DFT results

GeSi7 (No. 215), -2.25% equibiaxial strain in (001) by PBE (remark: without LO-TO splitting) => highest optical phonon frequency at Γ 513 cm^-1
In6PAs5 (No. 156) by GFN1-xTB (tight binding) (remark: without LO-TO splitting) => highest optical phonon frequency at Γ 335 cm^-1
Sn4GeC3 (No. 215) by PET-MAD-S 1.6 (machine-learned potential) (remark: without LO-TO splitting) => highest optical phonon frequency at Γ 535 cm^-1
SiO2 (No. 180) by PET-MAD-S 1.6+D3(BJ) (machine-learned potential) (remark: without LO-TO splitting) => highest optical phonon frequency at Γ 1159 cm^-1 [measured: SiO2 (rutile (stishovite), P42/mnm): highest zone-centre phonon = 967 cm⁻¹ (Raman scattering)]
WO3 (Ama2), on the lattice of CrO3 by PBE+D3(BJ) (remark: without LO-TO splitting) => highest optical phonon frequency at Γ 1021 cm^-1
ZrN (No. 194), -0.5% equibiaxial strain in (0001) by CHGNet 0.3.0 (machine-learned potential) (remark: without LO-TO splitting) => highest optical phonon frequency at Γ 458 cm^-1
galena (PbS) (Fm-3m), -1.2% uniaxial strain along [001] by PET-OMat-S (machine-learned potential) (remark: without LO-TO splitting) => highest optical phonon frequency at Γ 68 cm^-1 [measured: unstrained PbS (Fm-3m): highest zone-centre phonon = 65.04 cm⁻¹ (300 K, zone-centre TO phonon)]
MgCdF4 (Cmmm), -1.5% biaxial strain in the (010) plane by PBEsol (remark: without LO-TO splitting) => highest optical phonon frequency at Γ 509 cm^-1